* PbSnSSe (space group R-3m): r2SCAN+rVV10 volume per atom 27 Å³/atom
* SiGe3 (space group R3m), +1.5% biaxial strain in the (0001) plane: r²SCAN volume per atom 23 Å³/atom
* tetragonal zircon BiVO4 (space group #141): PET-OMat-S (machine-learned potential) volume per atom 15 Å³/atom; vs experimental value: volume 14.63 Å³/atom (diffraction)
* HfTa2W3 (space group #164): SCAN+rVV10 volume per atom 17 Å³/atom